Computed values

compound	space group	system	method	remark	result	experiment
orthorhombic O5SnW	Pmc21	-	PBE+U	doubtful	harmonic average of the effective mass of holes over crystal directions 4.517 m_e	-
cubic ordered AlSb0.25As0.75	P-43m	+1.5% uniaxial deformation along [001]	SCAN	-	CBM effective mass 0.17 m_e	-
monoclinic MoSTe	Cm	-	PBE+D3(BJ)	-	cell length a 13.57 angstrom; lattice parameter b 3.325 angstrom; unit-cell edge length c 5.725 angstrom; crystallographic density D_x 6.709 g/cm^3; average nearest-neighbor distance 2.500 angstrom; angle between the a and c axes of the conventional cell 101.5 °	-
tetragonal Ba2O6SnTi	P4mm	-	GGA-PBEsol	-	E_f -2.77 eV/atom	-
GeBi2Sb2S7	P3m1	-	HSE06@PBE	-	calculated energy gap 0.95 eV	-
Sr2HfTiO6	P4/m	-	r²SCAN	-	CBM effective mass 0.71 m_e	-
tetragonal ordered In0.5Ga0.5Te	I4/mcm	+3.6% biaxial strain parallel to (001)	GGA-PBE	-	lowest Γ-point phonon frequency excluding acoustic modes (imaginary reported as negative) -30.89 cm^-1	-
hexagonal NiTe	P63/mmc	with the lattice vectors of PdTe	GGA-PBE	-	density of states N(E) averaged over approximately E_F ± 0.2 eV 0.742 states/eV per atom; avg. Fermi velocity v_F 4.322 10⁵ m/s; largest local magnetic moment (spin contribution) 0.000 μ_B	-
orthorhombic C2Ge3	Imm2	at 8 GPa	LDA	-	density of states N(E) averaged over approximately E_F ± 0.2 eV 0.129 states/eV per atom	-
monoclinic NbSi6VW	P2	-0.8% uniaxial deformation along [001]	SevenNet-l3i5 (machine-learned potential)	-	energy relative to the unstrained structure 0.519 meV per atom; axial stress under uniaxial loading (tensile positive) -1.509 GPa	-
TaSbO5	P2/m	+2.4% biaxial strain in the (001) plane	AM05	-	atomic volume 14.4 Å^3/atom	-
trigonal ordered Mg0.5Cd0.25Zn0.25S	P3m1	-	GGA-PBEsol	-	crystallographic density D_x 3.310 g/cm^3; average nearest-neighbor distance 2.408 angstrom; cell length a 3.978 angstrom; unit-cell edge length c 12.98 angstrom; S-site bond length averaged over the 4 nearest neighbours 2.437 angstrom	-
trigonal ordered In0.25Ga0.75Se0.75S0.25	P3m1	at 1 GPa	PBE+D3(BJ)	-	cell length a 3.763 angstrom; unit-cell edge length c 15.64 angstrom; crystallographic density D_x 5.132 g/cm^3; average nearest-neighbor distance 2.479 angstrom; shortest Ga–X distance (X in the first shell) 2.390 angstrom; maximum first-shell Ga–neighbour separation r_max 2.603 angstrom	-
hexagonal Al3C5Nb3	P63/mmc	-	PET-MAD-S 1.6 (machine-learned potential)	-	E_f -0.44 eV/atom	-
cubic HfO4Si	F-43m	-3.6% uniaxial deformation along [111]	GGA-PBEsol	-	cell length a 8.177 angstrom; crystallographic density D_x 3.293 g/cm^3; average nearest-neighbor distance 1.668 angstrom; shortest O–X distance (X in the first shell) 1.620 angstrom; maximum first-shell O–neighbour separation r_max 1.625 angstrom; average strain perpendicular to the loading direction 1.327 %	unstrained HfO4Si (hafnon, zircon type, I41/amd): density = 7 g/cm³
trigonal Ge6Ni2Ru	P-3m1	-	LAK	-	E_f -0.02 eV/atom	-
KCuH3	Pm-3m	-	GGA-PBEsol	-	bulk modulus 63 GPa	-
trigonal ordered Si0.5Ge0.5	P3m1	at 1 GPa	GGA-PBE	-	atomic volume 21.8 Å^3/atom	-
rhombohedral ordered Sn0.375Si0.625	R3m	-	GGA-PBEsol	doubtful: it includes the strain energy of another functional's geometry	E_f 0.15 eV/atom	-
trigonal As3Ga3N4Sb2	P3m1	-	rVV10	-	density of states N(E) averaged over approximately E_F ± 0.4 eV 0.350 states/eV per atom	-
rhombohedral ordered CdSe0.5Te0.5	R-3m	-1.2% biaxial strain parallel to (0001)	PET-MAD-S 1.6 (machine-learned potential)	-	energy relative to the unstrained structure 2.244 meV per atom; direction-averaged in-plane stress σ_ip (positive for tension) -1.173 GPa	-
TaGe	F-43m	-	GGA-PBE	-	density of states N(E) averaged over approximately E_F ± 0.2 eV 0.796 states/eV per atom; avg. Fermi velocity v_F 3.912 10⁵ m/s	-
MgNb2O6	P21/c	-	GGA-PBE	doubtful: it includes the strain energy of another functional's geometry	E_f -2.67 eV/atom	MgNb2O6 (Pbcn): formation enthalpy = -2576 kJ/mol, or -2.966 eV/atom (powder, DSC heat of reaction of MgO with Nb2O5)
CuTe	P63mc	-	PET-OMat-S (machine-learned potential)	-	atomic volume 25.4 Å^3/atom	CuTe (Pmmn): volume = 22.45 Å³/atom (diffraction)